| Compound | Symmetry | System | Method | Remark | Result | expt. |
|---|---|---|---|---|---|---|
| KEuPd$_{5}$Ag$_{5}$ | Cmm2 | - | PET-OMat-S (machine-learned potential) | - | shear modulus (Hill average) 34.40 GPa; Young's modulus (Hill average) 89.26 GPa; Poisson's ratio (Hill average) 0.297; longitudinal speed of sound in a polycrystal 3.742 km/s; transverse speed of sound in a polycrystal 2.009 km/s; elastic Debye temperature 244.1 K | - |
| SnGe$_{2}$SiO$_{8}$ | Pmmm | - | MACE-MPA-0 (machine-learned potential) | - | shear modulus (Hill average) 122.8 GPa; Young's modulus (Hill average) 308.2 GPa; Poisson's ratio (Hill average) 0.255; longitudinal speed of sound in a polycrystal 8.023 km/s; transverse speed of sound in a polycrystal 4.603 km/s; elastic Debye temperature 706.0 K | - |
| MnSe | P63mc | - | PET-OMat-S (machine-learned potential) | not the ground state | shear modulus (Hill average) 16.64 GPa; Young's modulus (Hill average) 44.65 GPa; elastic constant C11 67.36 GPa; elastic constant C12 31.73 GPa; elastic constant C13 37.43 GPa; elastic constant C33 76.60 GPa | - |
| GeSi$_{3}$ | P$\bar{4}$m2 | - | PBE | - | shear modulus (Hill average) 60.19 GPa; Young's modulus (Hill average) 144.6 GPa; elastic constant C11 168.5 GPa; elastic constant C12 23.97 GPa; elastic constant C13 49.87 GPa | - |
| Y2AlInN4 | Cm | - | PET-OMAD-S+D3(BJ) (machine-learned potential) | - | shear modulus (Hill average) 97.89 GPa; Young's modulus (Hill average) 239.6 GPa; Poisson's ratio (Hill average) 0.224; longitudinal speed of sound in a polycrystal 6.555 km/s; transverse speed of sound in a polycrystal 3.911 km/s; elastic Debye temperature 560.1 K | - |
| SnHgS$_{2}$ | P4/mmm | - | MACE-MPA-0 (machine-learned potential) | - | shear modulus (Hill average) 17.29 GPa; Young's modulus (Hill average) 46.79 GPa; elastic constant C11 76.81 GPa; elastic constant C12 45.68 GPa; elastic constant C13 38.74 GPa; elastic constant C33 76.59 GPa | - |
| rock-salt SnS | Fm-3m | - | AM05 | - | shear modulus (Hill average) 33.58 GPa; Young's modulus (Hill average) 84.97 GPa; elastic constant C11 151.6 GPa; elastic constant C12 14.60 GPa; elastic constant C44 19.92 GPa; Poisson's ratio (Hill average) 0.265 | SnS (Pnma): shear modulus = 23.1 GPa (at room temperature, from the speeds of sound, on a sintered polycrystal), Young's modulus = 39.6 GPa (ultrasonic pulse echo), Poisson's ratio = 0.37 (ultrasonic pulse echo) |
| SnGeSi14 | P-42m | - | PET-OMAD-S (machine-learned potential) | - | shear modulus (Hill average) 45.30 GPa; Young's modulus (Hill average) 114.8 GPa; elastic constant C11 125.7 GPa; elastic constant C12 60.25 GPa; elastic constant C13 60.22 GPa; elastic constant C33 126.3 GPa | - |
| Mo$_{3}$WS$_{8}$ | Imm2 | - | PET-OMat-S+D3(BJ) (machine-learned potential) | - | shear modulus (Hill average) 36.70 GPa; Young's modulus (Hill average) 91.25 GPa; Poisson's ratio (Hill average) 0.243 | - |
| RuPtNi$_{6}$Si$_{8}$ | Pm | - | MACE-MPA-0 (machine-learned potential) | - | shear modulus (Hill average) 72.44 GPa; Young's modulus (Hill average) 189.9 GPa | - |
| B3 AlSb | - | - | LDA | - | shear modulus (Hill average) 30.52 GPa; Young's modulus (Hill average) 77.52 GPa; elastic constant C11 84.26 GPa; elastic constant C12 42.12 GPa; elastic constant C44 39.13 GPa | shear modulus = 31.1 GPa (zincblende, isotropic polycrystal average), Young's modulus = 79.4 GPa (zincblende, isotropic polycrystal average), C11 = 89.39 GPa (sphalerite, 300 K, ultrasonic wave propagation), C12 = 44.27 GPa (single crystal, 300 K), C44 = 40.76 GPa (zinc blende, 300 K) |
| FeNbO4 | Cmcm | - | MACE-MPA-0 (machine-learned potential) | - | shear modulus (Hill average) 40.28 GPa; Young's modulus (Hill average) 102.4 GPa | - |
| Na$_{2}$TaNbO$_{6}$ | P4/mmm | - | MACE-MPA-0 (machine-learned potential) | - | shear modulus (Hill average) 99.60 GPa; Young's modulus (Hill average) 252.8 GPa; elastic constant C11 391.9 GPa; elastic constant C12 77.93 GPa; elastic constant C13 77.12 GPa; elastic constant C33 395.4 GPa | - |
| Au$_{3}$Ni | Pm$\bar{3}$m | in the Pt$_{3}$Ni lattice | SevenNet-0 (machine-learned potential) | - | shear modulus (Hill average) 41.94 GPa; Young's modulus (Hill average) 119.5 GPa; elastic constant C11 298.9 GPa; elastic constant C12 248.8 GPa; elastic constant C44 59.19 GPa; Poisson's ratio (Hill average) 0.425 | - |
| NaPO$_{3}$ | R$\bar{3}$c | - | MACE-MPA-0+D3(BJ) (machine-learned potential) | - | shear modulus (Hill average) 108.9 GPa; Young's modulus (Hill average) 284.0 GPa; Poisson's ratio (Hill average) 0.304; longitudinal speed of sound in a polycrystal 9.663 km/s; transverse speed of sound in a polycrystal 5.126 km/s; elastic Debye temperature 846.7 K | - |
| zinc-blende SiGe | F-43m | - | optB88-vdW | - | shear modulus (Hill average) 55.85 GPa; Young's modulus (Hill average) 132.7 GPa; energy relative to the P3m1 structure 9.48 meV/atom | - |
| PdNi$_{3}$SiGe$_{3}$ | Pm | - | PET-OMat-S (machine-learned potential) | - | shear modulus (Hill average) 50.97 GPa; Young's modulus (Hill average) 135.7 GPa | - |
| 3C-SiC | F$\bar{4}$3m | - | SevenNet-l3i5 (machine-learned potential) | - | shear modulus (Hill average) 124.8 GPa; Young's modulus (Hill average) 309.1 GPa; elastic constant C11 296.2 GPa; elastic constant C12 146.6 GPa; elastic constant C44 176.0 GPa; Poisson's ratio (Hill average) 0.238 | shear modulus = 168.3 GPa (β, cubic), Young's modulus = 448 GPa, C11 = 399 GPa (3C, Brillouin spectroscopy), C12 = 142 GPa (cubic), C44 = 251 GPa (3C, Brillouin spectroscopy), Poisson's ratio = 0.17 (β) |
| Y$_{2}$AlN$_{3}$ | Immm | - | PBEsol | - | shear modulus (Hill average) 101.9 GPa; Young's modulus (Hill average) 257.1 GPa | - |
| Ga2AlAs3 | I-4m2 | - | PBEsol | - | shear modulus (Hill average) 41.69 GPa; Young's modulus (Hill average) 104.4 GPa; Poisson's ratio (Hill average) 0.253; Vickers hardness (empirical estimate) 6.295 GPa; longitudinal speed of sound in a polycrystal 5.146 km/s | - |
| Al$_{8}$As$_{7}$Sb | Pm | - | PET-OMat-S (machine-learned potential) | - | shear modulus (Hill average) 38.43 GPa; Young's modulus (Hill average) 96.43 GPa; Poisson's ratio (Hill average) 0.255; Vickers hardness (empirical estimate) 5.802 GPa; longitudinal speed of sound in a polycrystal 5.633 km/s; transverse speed of sound in a polycrystal 3.232 km/s | - |
| K3Ru2OBr10 | I4/mmm | - | MACE-MPA-0 (machine-learned potential) | - | shear modulus (Hill average) 6.28 GPa; Young's modulus (Hill average) 16.40 GPa; elastic constant C11 22.21 GPa; elastic constant C12 7.65 GPa; elastic constant C13 11.41 GPa; elastic constant C33 22.74 GPa | - |
| hcp Mg | P63/mmc | - | PET-OMat-S (machine-learned potential) | - | shear modulus (Hill average) 19.68 GPa; Young's modulus (Hill average) 48.84 GPa; elastic constant C11 59.50 GPa; elastic constant C12 19.11 GPa; elastic constant C13 17.30 GPa; elastic constant C33 56.54 GPa | shear modulus = 16.6 GPa (300 K), Young's modulus = 44.7 GPa, C11 = 59.3 GPa (single crystal), C12 = 25 GPa (hexagonal, single crystal, 293 K, isothermal), C13 = 21.57 GPa (hcp, single crystal, 298 K, adiabatic), C33 = 61.7 GPa (experimental value quoted from the AIP Handbook) |
| CoRu | Cmcm | - | PET-OMat-S (machine-learned potential) | - | shear modulus (Hill average) 123.5 GPa; Young's modulus (Hill average) 313.8 GPa; Poisson's ratio (Hill average) 0.271; longitudinal speed of sound in a polycrystal 5.982 km/s; transverse speed of sound in a polycrystal 3.355 km/s; elastic Debye temperature 484.1 K | - |